crystal & symmetry & case & lab value & functional & remark & result \\
\hline
CoO$_{4}$V$_{2}$ & #227 & neutral O vacancy defect (Va$_{\mathrm{O}}$), 28-atom cell & - & DFT (PBEsol) & doubtful: the result may have an error that comes from the set-up or the analysis & total spin magnetic moment of the cell 6.382 μB \\
monoclinic hafnium oxide (010) surface & #14 & 5.2 Å film & bulk HfO2 (monoclinic, P21/c): smallest direct gap 5.61 eV (powder, 300 K, diffuse reflectance) & HSE06@PBE & - & calculated E$_{g}$ (direct) 3.434 eV \\
Ag$_{2}$CuSn (010) surface & #11 & 9.1 Å film & - & rev-vdW-DF2 & - & electron work function 4.61 eV \\
B-tantalum pentoxide (001) surface & #15 & 8.0 Å film & - & SCAN & - & ionisation energy 8.70 eV \\
ordered Ta$_{0.6}$Nb$_{0.4}$ (001) surface & #12 & 15.4 Å film & - & r2SCAN+rVV10 & doubtful: it includes the strain energy of another functional's geometry & E$_{surf}$ 2.72 J/m^2 \\
ordered Hf$_{0.8}$Zr$_{0.2}$Se$_{2}$ & #12 & free-standing 2D crystal, 2 layers & - & PBE+D3(BJ) & - & directionally averaged hole effective mass (harmonic mean) 0.178 m_0 \\
ordered Al$_{0.5}$In$_{0.5}$P & #115 & - & - & PET-OMat-S (machine-learned potential) & - & atomic volume 23.4 Å³ per atom \\
Pb5Se3Te2 & C2/m & (100) surface, 19.4 Å film & - & hybrid DFT (HSE06) & - & calculated electronic band gap 1.03 eV \\